r2SCAN run on ThCoAl (#12) finished: density = 9.01 g/cm³, cohesive energy = 5.18 eV/atom, states at Fermi level = 0.43 per eV per atom
r2SCAN run on Li2CaTiO4 (#121) finished: electronic permittivity by r2SCAN = 3.52
r2SCAN run on MgRhSn (#216) finished: density = 6.79 g/cm³, energy above competing phases = 45 meV/atom, cohesive energy = 3.94 eV/atom, states at Fermi level = 0.54 per eV per atom
the Bethe-Salpeter equation (on r2SCAN's bands) run on K2AgVO5 (P21/m) finished: binding energy of the lowest singlet exciton by the Bethe-Salpeter equation = 1.692 eV, height of the first bright exciton above the lowest singlet = 1085 meV, separation of the lowest singlet from the first that isn't dark = 592 meV, total oscillator strength of the first bright exciton = 1.39 per nm³, best-polarised oscillator strength of the first bright exciton = 4.2 per nm³, height of the lowest singlet exciton above the lowest triplet = 330.6 meV
the Bethe-Salpeter equation (on r2SCAN's bands) run on LiHF2 (Pmn21), gap: G0W0 finished: binding energy of the lowest singlet exciton by the Bethe-Salpeter equation = 2.460 eV, separation of the lowest singlet from the first that isn't dark = 0.000 meV, height of the lowest singlet exciton above the lowest triplet = 301.2 meV
r2SCAN run on PdPtAl4 (#123) finished: volume = 17.1 Å³/atom
r2SCAN run on zirconium orthogermanate (ZrGeO4) (#13) finished: energy of formation = -2.74 eV/atom
r2SCAN run on ZrSn2O6 (Pnnm), temperature: 300, grain: 20 finished: lattice thermal conductivity in its best direction at 300 K by the Boltzmann equation in r2SCAN = 36.86 W/(m K), mean lattice thermal conductivity with one isotope of each element at 300 K by the Boltzmann equation in r2SCAN = 27.36 W/(m K), share of the heat-carrying phonons' scattering that is by four-phonon collisions at 300 K by the Boltzmann equation in r2SCAN = 4 %, free path beyond which half of the heat is carried at 300 K by the Boltzmann equation in r2SCAN = 65.1 nm
r2SCAN run on LuRhF6 (R-3) finished: volume = 14.3 Å³/atom
HSE06 run on SrCaPb (Pnma) finished: volume = 35.3 Å³/atom; vs experimental value: volume 35.84 Å³/atom (diffraction)
vdW-DF3-opt2 run on Li2CdGeS4 (I-4) finished: net moment = 0.00 μB/atom
r2SCAN run on Be3AlN3 (#160) finished: electronic permittivity = 4.35, lowest optical vibration = 223 cm⁻¹, highest vibration at Γ, with the longitudinal shift = 1084 cm⁻¹, width of negative permittivity between 770 and 1250 cm⁻¹ = 208 cm⁻¹
PBE run on BaHfN2 (#129) (remark: or more) finished: electron mass in the heaviest direction = 50 mₑ
DD-r2SCANH with spin-orbit coupling run on K2HgTiO4 (#38) finished: calculated band gap = 3.04 eV
PBEsol run on LuScNi2B8 (Amm2) finished: mean linear thermal expansion at 300 K in the full quasi-harmonic approximation by PBEsol = 7.7 10⁻⁶/K, share of the other modes' expansion at 300 K that stiffening modes cancel, by PBEsol = 0.0 %
r2SCANh run on Sc3RuC4 (#71) finished: energy of formation = -0.60 eV/atom